Q: What does GGA-PBEsol give for a (100)-oriented surface of TaAsP (space group C2/m) (11.9 Å film)?
A: The specific surface energy is 1.82 J/m^2.

Q: What does MACE-MPA-0 (machine-learned potential) give for Sc2GaAlN4 (space group P4/mmm) (remark: without LO-TO splitting)?
A: The highest phonon wavenumber at q = 0 (without LO–TO splitting) is 670 cm-1.

Task: estimate the GGA-PBE result for Al substituting for Sn in Sn2PtSe6 (space group P-3m1) (1 in 8) (remark: doubtful).
Answer: net spin magnetic moment per cell 0.000 μ_B and maximum local spin moment 0.000 μ_B

Q: What does PW91 give for AlGa3B2P6 (space group Pm) (remark: doubtful: it includes the strain energy of another functional's geometry)?
A: The formation energy referenced to the Pm phases of Ga2BP3 and Al2BP3 is 2.490 meV/atom.

Task: estimate the GGA-PBE result for Cu2InGaO4 (space group P-3m1).
Answer: Hill shear modulus 41.63 GPa, E_VRH 112.9 GPa, elastic stiffness constant C11 171.6 GPa, elastic stiffness constant C12 78.19 GPa and elastic stiffness constant C13 94.98 GPa

Task: estimate the PET-OMAD-S (machine-learned potential) result for Ga substituting for Si (site 2 of 2) in Ge5Si (space group R3) (1 in 4).
Answer: ΔE_sub 0.03 eV

Task: estimate the optB88-vdW result for the (010) surface of BaGa2As2 (space group P21/c) (20.2 Å film).
Answer: ionisation energy 4.24 eV

Q: What does GGA-PBEsol give for a substitutional Sr impurity at the Al site (Sr_Al) in rock-salt aluminum nitride (1 in 27) (remark: doubtful)?
A: The net spin magnetic moment per cell is 0.355 μ_B and the maximum local spin moment is 0.020 μ_B.

Task: estimate the GGA-PBE result for CuAu7 (space group Fm-3m).
Answer: electronic density of states near the Fermi level (within about 0.4 eV) 0.318 states/eV per atom, Hill shear modulus 25.82 GPa, E_VRH 72.99 GPa, elastic stiffness constant C11 160.6 GPa, elastic stiffness constant C12 130.6 GPa and elastic stiffness constant C44 37.17 GPa

Q: What does GGA-PBEsol give for the neutral Pd vacancy (V_Pd) in Pt3PdSi4 (space group Pm) (32-atom cell, from the pure elements) (remark: doubtful: it includes the strain energy of another functional's geometry)?
A: The E_form is 2.11 eV.

Q: What does GGA-PBEsol give for a (010)-oriented surface of GaAl2P3 (space group Imm2) (17.4 Å film)?
A: The specific surface energy is 1.03 J/m^2.

Q: What does GGA-PBEsol give for zinc aluminum selenide (ZnAl2Se4) (space group C2)?
A: The electron effective mass is 0.18 mₑ.

Task: estimate the GGA-PBEsol result for a substitutional Ga impurity at the Nb site (Ga_Nb) in a sheet of NbMoSe4 (16.7% Ga) (remark: doubtful).
Answer: electronic density of states near the Fermi level (within about 0.4 eV) 0.483 states/eV per atom

Task: estimate the GGA-PBE result for a (001)-oriented surface of indium(I) chloride (InCl) (space group Cmcm) (6.8 Å film).
Answer: electron affinity χ 3.07 eV

Q: What does GGA-PBEsol give for a (110)-oriented surface of Fe2RuPb (space group Fm-3m) (6.5 Å film)?
A: The nearest-neighbor distance averaged over all atoms is 2.604 angstrom, the height difference between the highest and lowest nuclei in the film is 5.365 angstrom and the separation of the closest pair of atoms is 2.528 angstrom.

Task: estimate the GGA-PBE result for Br substituting for Se in a sheet of GaSe (1 in 18).
Answer: theoretical largest energy gap near the Fermi level 1.569 eV and theoretical HOMO-LUMO gap 0.000 eV

Q: What does PET-OMat-S (machine-learned potential) give for SrAl2Si2 (space group P-3m1)?
A: The E_form is -0.28 eV per atom.

Q: What does GGA-PBEsol give for Hf4CN3 (space group Pm-3m)?
A: The mass density is 13.82 g/cm3, the nearest-neighbor distance averaged over all atoms is 2.259 angstrom, the lattice constant a is 4.519 angstrom, the mean interatomic distance between carbon and its 6 nearest neighbouring atoms is 2.259 angstrom and the mean interatomic distance between nitrogen and its 6 nearest neighbouring atoms is 2.259 angstrom.

Task: estimate the GGA-PBE result for the (001) surface of Sc2AlN3 (space group Immm) (18.3 Å film).
Answer: theoretical minimum vertical band gap 0.694 eV

Task: estimate the r²SCAN result for Zn substituting for Tl in BaMg2Tl (space group Fm-3m) (1 in 8).
Answer: electronic density of states near the Fermi level (within about 0.4 eV) 0.375 states/eV per atom

Task: estimate the GGA-PBE result for a substitutional Sr impurity at the Na site (Sr_Na) in sodium chromite (NaCrO2) (space group C2/m) (1 in 8) (remark: doubtful: the moment doesn't fit the electron count, so bands are partly filled on this k-mesh).
Answer: net spin magnetic moment per cell 0.869 μ_B and maximum local spin moment 2.837 μ_B

Task: estimate the LDA+SOC result for a (11-20)-oriented surface of ordered GaP0.5As0.5 (space group P3m1) (7.8 Å film).
Answer: theoretical band gap 1.39 eV
Experiment gives bulk GaP0.5As0.5 (alloy, F-43m) a band gap of 2.0 eV (300 K).

Task: estimate the GGA-PBE result for a (100)-oriented surface of Ga3PSb2 (space group I-4m2) (4.2 Å film).
Answer: ionisation energy 4.70 eV

Task: estimate the GGA-PBE result for Cs2MnHF5 (space group I4mm) (remark: doubtful).
Answer: directionally averaged hole effective mass (harmonic mean) 9.068 mₑ

Task: estimate the PBE0 result for potassium dithioferrate (KFeS2) (space group C2/c).
Answer: theoretical largest energy gap near the Fermi level 3.367 eV, theoretical HOMO-LUMO gap 3.367 eV and maximum local spin moment 3.539 μ_B
Measurements on it find a band gap of 0.35 eV and an ordered moment of 2.43 μB (powder, for Fe, neutron diffraction).

Q: What does GGA-PBE give for fluorite-type cobalt disilicide?
A: The electronic density of states near the Fermi level (within about 0.4 eV) is 0.355 states/eV per atom.

Task: estimate the GGA-PBEsol result for a (110)-oriented surface of ordered W0.6Mo0.4 (space group C2/m) (8.4 Å film).
Answer: electronic density of states near the Fermi level (within about 0.2 eV) 0.747 states/eV per atom

Task: estimate the r²SCAN result for V3Cr3Si2 (space group R32).
Answer: electronic density of states near the Fermi level (within about 0.4 eV) 0.538 states/eV per atom and formation energy referenced to the Pm-3n phases of V3Si and Cr3Si -57.15 meV/atom

Q: What does PW91 give for a (11-20)-oriented surface of Ga2AlP2Sb (space group P3m1) (4.1 Å film)?
A: The ionisation energy is 5.33 eV.

Q: What does r²SCAN give for Sn2GeSeTe2 (space group P3m1) (remark: doubtful: it includes the strain energy of another functional's geometry)?
A: The E_form is -0.22 eV per atom.

Q: What does GGA-PBE give for InAl2Sb3 (space group P3m1)?
A: The theoretical minimum vertical band gap is 0.440 eV.

Q: What does GGA-PBEsol give for Bi substituting for Si (site 2 of 4) in TiTaSi4 (space group P21/m) (6.25% Bi)?
A: The lattice constant a is 7.163 angstrom, the lattice parameter b is 3.620 angstrom, the cell length c is 7.154 angstrom, the average of the 6 shortest interatomic distances from the doping site is 2.780 angstrom and the ΔV/V (per-atom volumes) is 4.635 %.